{"formula": "rutile SnO2", "sg": "P42/mnm", "case": "+0.8% biaxial strain in the (001) plane", "observed": "unstrained SnO2 (rutile, P42/mnm): highest zone-centre phonon 782 cm⁻¹ (single crystal, B2g)", "xc": "DFT (LDA)", "remark": "without LO-TO splitting", "top optical phonon [cm⁻¹]": 735}
{"formula": "strontium zirconium ruthenium oxide (Sr3ZrRuO7)", "sg": "I4mm, #107", "xc": "DFT (PBE)", "spin polarisation near the Fermi level [%]": -51.06, "largest spin moment on one atom [μB]": 1.510}
{"formula": "yttrium scandium gallium nitride (Y6ScGaN8)", "sg": "C2/m, #12", "xc": "WC", "remark": "doubtful: the gap is so narrow that the bands may be inverted", "mean electron mass [electron masses]": 0.19}
{"formula": "In2AlAs3", "sg": "Imm2", "case": "on the lattice of In2AlP3", "xc": "PBE0@PBE", "theoretical smallest direct gap [eV]": 2.308}
{"formula": "Zr3Si3N8", "sg": "R3, #146", "case": "-4.5% biaxial strain in the (0001) plane", "xc": "DFT (PBEsol)", "volume [Å³ per atom]": 10.9}
{"formula": "lanthanum bismuth iron oxide (LaBi2FeO6)", "sg": "R3, #146", "xc": "DFT (r2SCAN)", "lattice constant a [Å]": 5.955, "lattice constant c [Å]": 14.61, "density [g/cm³]": 7.868, "mean distance to the nearest neighbour [Å]": 2.138, "shortest distance from Fe to its first shell of neighbours [Å]": 2.003, "longest distance from Fe to its first shell of neighbours [Å]": 2.167}
{"formula": "Mo4SSeTe6", "sg": "P3m1, #156", "case": "+0.8% biaxial strain in the (0001) plane", "xc": "DFT (LDA)", "energy relative to the unstrained cell [meV/atom]": 1.398, "mean in-plane stress, positive in tension [GPa]": 1.361}
{"formula": "Zn3CaS3Se", "sg": "P3m1, #156", "xc": "DFT (PBEsol)", "remark": "without LO-TO splitting", "top optical phonon [cm⁻¹]": 364}
{"formula": "Hf7CN6", "sg": "R-3m, #166", "case": "-2% biaxial strain in the (0001) plane", "xc": "PET-OMat-S (machine-learned potential)", "volume [Å³ per atom]": 11.5}
{"formula": "niobium tungsten oxide (NbWO5)", "sg": "I4mm, #107", "xc": "DFT (PBEsol)", "remark": "doubtful: it includes the strain energy of another functional's geometry", "energy of formation [eV per atom]": -2.25}
{"formula": "Zn2NCl", "sg": "R3m", "case": "-2% biaxial strain in the (0001) plane", "observed": "unstrained Zn2NCl (Pna21): band gap 3.21 eV", "xc": "PBE+D3(BJ)", "theoretical band gap [eV]": 0.00}
{"formula": "Zn5CdSTe5", "sg": "P3m1, #156", "xc": "DFT (PBEsol)", "theoretical band gap [eV]": 0.27}
{"formula": "lanthanum yttrium aluminum oxide (La2YAlO6)", "sg": "P-6m2, #187", "case": "on the lattice of La2ScAlO6", "xc": "AM05", "remark": "doubtful", "hole mass (harmonic mean over directions) [m_e]": 2.224}
{"formula": "BAlAsSb", "sg": "R3m", "xc": "DFT (PBE)", "mean electron mass [electron masses]": 0.34}
{"formula": "CaAsTe3", "sg": "R-3, #148", "xc": "PBE+D3(BJ)", "bulk modulus [GPa]": 15}
{"formula": "manganese tellurite", "sg": "Pnma, #62", "xc": "PBE+U", "lattice constant a [Å]": 6.210, "lattice constant b [Å]": 7.882, "lattice constant c [Å]": 5.505}